Task: estimate the optB88-vdW result for rock-salt cesium fluoride (#225).
Answer: single-crystal elastic constant C33 55.4 GPa, single-crystal elastic constant C44 6.9 GPa and single-crystal elastic constant C66 6.9 GPa
Experiment gives it a C44 of 7.03 GPa (NaCl structure).

Q: What does optB86b-vdW give for downeyite (selenium(IV) oxide)?
A: The mean atomic volume is 15 Å³ per atom.
In experiments on it, the volume is 14.75 Å³/atom (286 K, diffraction).

Task: estimate the AM05 result for kagome CsTi₃Bi₅.
Answer: bulk modulus B 23 GPa

Q: What does PET-OMATPES (a learned potential that was trained on r2SCAN), at its own relaxed structure and not DFT's give for farringtonite (trimagnesium phosphate)?
A: The mean atomic volume is 12 Å³ per atom.
When Mg3(PO4)2 (P21/c) is measured, the volume is 12.18 Å³/atom (diffraction).

Q: What does HISS give for B1 sodium bromide (structure relaxed with r2SCAN+rVV10)?
A: The calculated energy band gap is 6.1 eV.
In the lab, it shows a band gap of 7.1 eV.

Q: What does G0W0 from r2SCAN give for spinel ZnSc₂S₄ (using the r²SCAN-relaxed structure)?
A: The calculated lowest direct bandgap is 2.13 eV.
Measurements on ZnSc2S4 (Fd-3m) find an optical gap of 2.1 eV (spinel, optical absorption).

Task: estimate the PBE+D3 result for half-Heusler titanium cobalt antimonide.
Answer: bulk modulus B 156 GPa

Task: estimate the DFT (PBE) result for orthorhombic Ag2SO4 (Fddd).
Answer: mean atomic volume 15 Å³ per atom
When it is measured, the volume is 13.40 Å³/atom (diffraction).

Task: estimate the PBE0 result for orthorhombic PrLuSe₃ (#63).
Answer: a-axis length 4.039 Å, unit cell dimension b 13.128 Å and unit cell dimension c 9.954 Å
Measurements on it find a = 4.005, b = 12.996, c = 9.865 Å (193 K, diffraction, on the paper's own axes).

Q: What does DFT (PBEsol) give for C15 ZrFe₂ (#227)?
A: The enthalpy of formation is -0.3 eV/atom.
Measurements on it find a formation enthalpy of -75 kJ/mol, or -0.26 eV/atom.

Q: What does vdW-DF2 give for B2 ScIr (#221)?
A: The a-axis length is 3.300 Å.
Experiment gives it a = 3.205 Å (CsCl type).

Q: What does HSE06 hybrid DFT give for ferroelectric LN (using the r²SCAN-relaxed structure) (remark: on the structure from r²SCAN, of the electrons alone, at long wavelengths)?
A: The index of refraction (n) is 2.14 and the Δn is 0.0620.
Experiment gives it a refractive index of 2.2 (average index) and a size of the birefringence of 0.09 (single crystal, at 589 nm).

Task: estimate the B3LYP result for rock-salt barium telluride (structure relaxed with r2SCAN+rVV10).
Answer: calculated lowest direct bandgap 3.20 eV

Q: What does optB86b-vdW give for orthorhombic strontium hydroxide (Sr(OH)₂) (#62)?
A: The mean atomic volume is 12 Å³ per atom.

Task: estimate the r2SCANh result for B20 iron germanide (#198).
Answer: calculated energy band gap 0.0 eV
Measurements on FeGe (P213) find a band gap of 0 eV (a metal, no gap).

Q: What does B3LYP give for CsCl-type thallium(I) chloride?
A: The a-axis length is 3.976 Å.
Measurements on it find a = 3.843 Å (CsCl type (B2)).

Q: What does revPBE+D3 give for C14 ScMn₂?
A: The a-axis length is 4.820 Å and the unit cell dimension c is 8.036 Å.
In experiments on it, a = 5.032, c = 8.253 Å (powder).

Task: estimate the rVV10 result for monoclinic TlAsS₂ (#14).
Answer: mean atomic volume 27 Å³ per atom
Measurements on it find a volume of 25.73 Å³/atom (diffraction).

Q: What does B3LYP give for Fe3P (I-4)?
A: The spin magnetic moment of Fe is 2.98 μB.
As measured, it has an ordered moment of 1.84 μB (Fe3P type, for Fe, Fe(II) site, neutron diffraction).

Task: estimate the rVV10 result for orthorhombic palladium diselenide.
Answer: enthalpy of formation -0.2 eV/atom

Q: What does r2SCAN meta-GGA give for tetragonal germania?
A: The E_coh is 5.00 eV/atom.
Experiment gives GeO2 (P42/mnm) a cohesive energy of 340.9 kcal/mol (rutile).

Task: estimate the HSEsol result for orthorhombic Bi₂I₄O₁₃ (#19).
Answer: calculated lowest direct bandgap 4.45 eV

Task: estimate the HSE06+D3 result for Co2FeSi (Fm-3m).
Answer: mean atomic volume 11 Å³ per atom

Q: What does r2SCAN+U give for spinel zinc cobaltite (remark: the highest polar mode's)?
A: The zone-centre transverse optical phonon frequency is 678 cm-1.